Calculations on ordered Al₀.₅Ga₀.₅N (P3m1) (-1% biaxial strain in the (11-20) plane) with GW (G0W0 from PBE) yield a computed lowest direct bandgap of 4.410 eV.
Calculations on ordered Sn₀.₅Ge₀.₅S₀.₂₅Se₀.₇₅ (Pm) (+5.4% shear strain between [010] and [001]) with HSE06@PBE yield a computed lowest direct bandgap of 1.375 eV.
With PET-OMat-S (machine-learned potential), we obtain for ordered Sc₀.₂₅Ga₀.₂₅Al₀.₅N (P4mm) a lowest zone-center optical phonon frequency (negative if imaginary) of 138.2 cm^-1.
With DFT (PBEsol), we obtain for PbGe₄Se₃Te₂ (R3m) a density ρ of 6.642 g cm⁻³, a mean nearest-neighbor separation of 2.805 Å, a unit cell dimension a of 4.087 Å, a c-axis length of 51.32 Å and a mean Pb-site bond distance (CN = 3) of 2.909 Å.
Calculations on CuPt-ordered Ga2SbAs (R3m) with DFT (PBEsol) yield a cell volume per atom of 25.6 Å^3/atom.
With MACE-MPA-0 (machine-learned potential), we obtain for BeGeBi₂ (R3m) a modulus of rigidity (Hill average) of 13.08 GPa, a Young's modulus (Voigt–Reuss–Hill average) of 35.85 GPa, an elastic stiffness constant C11 of 64.59 GPa, an elastic stiffness constant C12 of 36.64 GPa, an elastic stiffness constant C13 of 35.75 GPa and an elastic stiffness constant C33 of 68.12 GPa.
With DFT (PBEsol), we obtain for L21 MnFe₂Si (remark: without LO-TO splitting) a highest phonon wavenumber at q = 0 (without LO–TO splitting) of 353 cm^-1.
Calculations on AsAl₂BN₄ (Cm) (at 4 GPa) with DFT (PBEsol) yield a computed lowest direct bandgap of 1.798 eV.
Calculations on Sr₂ZrRuO₆ (I4/m) (at 3 GPa) with SevenNet-0 (machine-learned potential) yield a cell volume per atom of 13.2 Å^3/atom.
Calculations on SrCu2P2O6 (I4/mcm) with DFT (PBE) yield a cell volume per atom of 15.0 Å^3/atom.
With PET-OMAD-S (machine-learned potential), we obtain for Sc₂YAlN₄ (P4/mmm) an elastic stiffness constant C44 of 137.1 GPa, a polycrystalline Poisson's ratio ν (Hill average) of 0.192, a longitudinal sound speed in the polycrystalline material of 8.896 km/s, a S-wave velocity of the polycrystalline material of 5.492 km/s and an elastic-constant Debye temperature T_D of 799.6 K.
With PBE+U, we obtain for Ag₅CoO₄ (Pmn2₁) a magnetic moment per atom of 0.00 μB/atom.
Calculations on ScTlGe (F-43m) with DFT (PBE) yield a lowest zone-center optical phonon frequency (negative if imaginary) of 91.57 cm^-1.
With DFT (PBE), we obtain for Zr₃Mn₃Bi₂ (R32) (spins alternating (0001) planes) a cell volume per atom of 19.8 Å^3/atom.
Calculations on ordered Ta₀.₅Nb₀.₅Ge (R3̄m) with DFT-LDA yield a density of electronic states g(E) within roughly 0.2 eV on either side of the Fermi level of 0.642 states/eV per atom and a ⟨v_F⟩ of 4.694 10⁵ m/s.
With HSE06@PBE, we obtain for ordered Ga₁.₅Al₀.₅O₃ (Cm) a computed VBM–CBM gap of 4.47 eV. Measurements on Ga1.5Al0.5O3 (alloy, monoclinic beta, C2/m) find a band gap of 5.15 eV (film, XPS energy loss onset).
Calculations on LaHfNO2 (Pmma) with DFT (r2SCAN) yield a ΔH_f of -3.10 eV per atom.
With hybrid DFT (HSE06), we obtain for Sn2OF2 (C2/m) (-1.6% biaxial strain in the (100) plane) a computed lowest direct bandgap of 3.317 eV.
With DFT (r2SCAN), we obtain for NbNiGe₂Si₂ (C2) a density of electronic states g(E) within roughly 0.2 eV on either side of the Fermi level of 0.642 states/eV per atom.
Calculations on ordered Ba₀.₅Sr₀.₅Mg₂Sb₂ (P3̄m1) with revPBE yield an effective mass of electrons of 0.36 m_e.
Calculations on MgCd2SSe2 (P-3m1) with DFT (r2SCAN) yield a cell volume per atom of 21.3 Å^3/atom.
Calculations on a nanosheet of SnNBr with DFT (r2SCAN) yield a computed VBM–CBM gap of 1.71 eV.
Calculations on Pd3TeO6 (R3) with CHGNet 0.3.0 (machine-learned potential) (remark: doubtful: it relaxed to a cell whose proportions differ from the given one's by over 8%; without LO-TO splitting) yield a highest phonon wavenumber at q = 0 (without LO–TO splitting) of 467 cm^-1.
Calculations on MnPt₄ (I4/mmm) with PET-OMat-S (machine-learned potential) yield a lowest zone-center optical phonon frequency (negative if imaginary) of 57.09 cm^-1.
Calculations on Hf₂Ti₃SiCN₃ (Imm2) (on the lattice of Hf2Zr3SiCN3) with DFT (PBEsol) yield a computed VBM–CBM gap of 0.00 eV.
Calculations on In₂Ga₂N₃As (P3m1) with PBE+D3(BJ) yield a cell volume per atom of 16.2 Å^3/atom.
Calculations on Cs₂LiLaI₆ (Fm3̄m) with DFT (PBE) yield a modulus of rigidity (Hill average) of 5.56 GPa, a Young's modulus (Voigt–Reuss–Hill average) of 14.50 GPa, an elastic stiffness constant C11 of 19.10 GPa, an elastic stiffness constant C12 of 9.07 GPa and an elastic stiffness constant C44 of 5.95 GPa.
Calculations on La₂Co₃ (Cmce) (+1% biaxial strain in the (001) plane) with DFT (PBE) yield a density of electronic states g(E) within roughly 0.2 eV on either side of the Fermi level of 0.955 states/eV per atom, a spin polarization P close to the Fermi level of -27.43 %, a maximum spin magnetic moment on a single atom of 0.869 μB, an energy relative to the unstrained structure of 0.336 meV atom⁻¹ and an avg. in-plane stress (+ = tension) of 0.306 GPa. Experimentally, unstrained La2Co3 (Cmce) has an ordered moment of 0.35 μB (powder, for Co, neutron diffraction).
Calculations on a nanosheet of chromium diselenide (+2% uniaxial strain in its plane, at right angles to a shortest lattice vector) with DFT (r2SCAN) yield a magnetic moment per atom of 0.78 μB/atom.
With EAM (force field), we obtain for L12 Pt₃Al (-1.5% uniaxial strain along [110]) an energy relative to the unstrained structure of 2.029 meV atom⁻¹ and a uniaxial stress (tension positive) of -2.945 GPa.
Calculations on TiO2 (P3121) with PBE0 yield a computed VBM–CBM gap of 5.83 eV. When TiO2 (TiO2(B)) is measured, the band gap is 3.0 eV (n-type).
With DFT (PBE), we obtain for Li2CoRhO4 (C2/m) (-1.5% biaxial strain in the (100) plane, other dimensions held) a mean nearest-neighbor separation of 1.984 Å, a minimum first-shell distance around Li of 2.071 Å and a maximum first-shell bond length around lithium of 2.238 Å.